| Crystal | Method | Remark | Result | lab value |
|---|---|---|---|---|
| rocksalt SnTe | PBE+D3 | without LO-TO splitting | highest Γ-point phonon frequency 35 cm^-1 | zone-centre TO phonon 3.2 meV (rock salt, 4 K) |
| half-Heusler TiPtSn | rVV10 | - | lattice parameter along the a axis 6.278 angstrom | a = 6.16 Å (diffraction) |